Calculated properties

crystal & symmetry & case & method & remark & result & measured \\
\hline
MgO$_{3}$Zn$_{2}$ & P3m1 & $\mathrm{N_{O}}$ (next to 3 Mg and 1 Zn), x_N = 16.7% & HSE03 & - & calculated largest spacing between adjacent energy levels near the Fermi level 0.246 eV; calculated energy gap between occupied and unoccupied states 0.000 eV; net spin magnetization integrated over the cell 0.998 Bohr magnetons; maximum atom-resolved spin moment 0.700 Bohr magnetons & MgO3Zn2 (alloy, P63mc): band gap = 3.99 eV (film, optical transmission) \\
2H-CuGaO$_{2}$ (11$\bar{2}$0) & P6$_{3}$/mmc & d$_{slab}$ = 4.5 Å & HSEsol & - & IP 5.64 eV & - \\
NbV & Pm$\bar{3}$m & - & LDA & - & calculated E$_{g}$ 0.00 eV & - \\
vacancy-ordered double perovskite Cl$_{6}$Rb$_{2}$Sn (111) & Fm$\bar{3}$m & d$_{slab}$ = 11.7 Å & PBE0@PBE & - & calculated E$_{g}$ 4.85 eV & bulk Cl6Rb2Sn (Fm-3m): optical gap = 4.42 eV (powder, diffuse reflectance) \\
ZnSiN2 & P3m1 & (11-20) surface, 4.6 Å film & optB88-vdW & - & surface energy 1.50 J/m2 & - \\
HfN$_{3}$Ti$_{2}$ (10$\bar{1}$0) & P$\bar{3}$m1 & d$_{slab}$ = 5.3 Å & PBEsol & - & surface energy 3.01 J/m2 & - \\
CoFe & - & (001) slab, slab thickness ca. 8 Å, Miller indices {110} referred to the underlying cubic lattice & PBEsol & - & a-axis lattice constant 2.792 angstrom; cell length b 3.949 angstrom; mean nearest-neighbour distance 2.378 angstrom; thickness between the outermost atoms 6.010 angstrom & - \\
tetragonal AuCl$_{3}$Cs perovskite & - & neutral $\mathrm{V_{Cs}}$, cell size N$_{atoms}$ = 30 & PBEsol & - & average outward breathing displacement of the defect's nearest neighbours 0.036 angstrom; largest displacement magnitude among host-lattice atoms 0.127 angstrom & - \\
alpha-F$_{2}$Pb (010) & - & d$_{slab}$ = 5.8 Å & PBEsol & - & IP 6.15 eV & - \\
BeAlCo2 & Fm-3m & - & PBE+rVV10L & - & orientationally averaged unscreened plasma frequency 5.556 eV; orientationally averaged ρλ figure of merit 9.140 10⁻¹⁶ Ω m² & - \\
Bi$_{3}$SbSe$_{16}$Ta$_{4}$ & - & atomically thin sheet & WC & - & work function 5.53 eV & - \\
GeO$_{16}$Si$_{4}$Sn$_{2}$Zr & Fmmm & - & MACE-MPA-0 (machine-learned potential) & - & E$_{f}$ -2.28 eV atom⁻¹ & - \\
AlGaNP (11$\bar{2}$0) & R3m & d$_{slab}$ = 8.7 Å & PBE+D3(BJ) & - & conduction band minimum below the vacuum level 4.37 eV & - \\
Co$_{3}$Fe$_{2}$Ni$_{3}$ & Pmmm & - & LDA & - & electronic DOS in a window of about ±0.4 eV centered on the Fermi energy 1.006 states/eV per atom; spin polarization ratio near the Fermi energy -23.04 %; maximum atom-resolved spin moment 2.475 Bohr magnetons & - \\
Co$_{2}$HfSi$_{2}$ (100) & I4/mmm & d$_{slab}$ = 3.7 Å & PBEsol & - & electronic DOS in a window of about ±0.2 eV centered on the Fermi energy 0.830 states/eV per atom & - \\
D022-Ga$_{3}$Ti & - & - & PBEsol & - & V/N 15.3 Å3/atom & volume = 15.75 Å³/atom (diffraction) \\
BaCo$_{2}$O$_{8}$P$_{2}$ & R$\bar{3}$ & - & PBE & - & net spin moment 0.46 Bohr magnetons per atom & - \\
Ag$_{3}$Al (100) & Pmmn & d$_{slab}$ = 6.9 Å & r2SCAN & doubtful & electronic DOS in a window of about ±0.2 eV centered on the Fermi energy 0.455 states/eV per atom & - \\
Ru (0001) & - & d$_{slab}$ = 12.7 Å & PBE & doubtful: it includes the strain energy of another functional's geometry & surface energy 2.60 J/m2 & - \\
S$_{5}$SeTi$_{6}$ & P$\bar{6}$m2 & - & PBE & - & electronic DOS in a window of about ±0.4 eV centered on the Fermi energy 0.575 states/eV per atom & - \\
Nb$_{2}$O$_{12}$PbSr$_{4}$Ti & P4/mmm & - & PBEsol & - & electronic DOS in a window of about ±0.4 eV centered on the Fermi energy 0.148 states/eV per atom & - \\
As$_{2}$Cs$_{2}$Si & Ibam & - & PBE & - & calculated E$_{g}$ 1.12 eV & - \\
wurtzite CdS & P6$_{3}$mc & neutral $\mathrm{V_{Cd}}$, 36-atom cell, S-rich growth conditions & LDA & doubtful: it includes the strain energy of another functional's geometry & E$_{form}$ 3.00 eV & - \\
CrSe$_{4}$Ta$_{3}$Te$_{4}$ & - & atomically thin sheet & MACE-MPA-0 (machine-learned potential) & not the ground state & E$_{f}$ -0.50 eV atom⁻¹ & - \\